Simulation summary

Ba4O5Pb (space group I4, tetragonal), ε_biax = +3% in the (001) plane; DFT (PBEsol); strain energy 14.26 meV atom⁻¹; mean biaxial stress (tension positive) 3.578 GPa
Cl6CsSbZn (space group P312, trigonal); DFT (PBEsol) (remark: without LO-TO splitting); highest phonon wavenumber at q = 0 (without LO–TO splitting) 254 1/cm
Cs2Cd2SPo2 (space group C2/m), +2% uniaxial strain along [001]; DFT (r2SCAN); cell volume per atom 40.3 Å³/atom
Ag6AsPS8 (space group Pm, monoclinic), -2.4% strain applied along the [100] axis; hybrid DFT (HSE06); lowest optical-branch frequency at the BZ center (negative for an imaginary mode) 27.17 1/cm
AlOTi2 (space group P6_3/mmc, hexagonal); HSE12; calculated band gap 0.00 eV
wurtzite BeO, -1% strain applied along the [1-100] axis; DFT (PBEsol); calculated band gap 7.55 eV; vs measured: unstrained BeO (wurtzite, P63mc): band gap 10.6 eV
CsCl-type MnPd, +3.6% [110]/[001] shear strain; MACE-MPA-0 (machine-learned potential) (remark: not the ground state); lowest optical-branch frequency at the BZ center (negative for an imaginary mode) 167.9 1/cm
Al2InN4Sc (space group C2/m, monoclinic), under 6 GPa pressure; HSE03; calculated minimum direct band gap 3.047 eV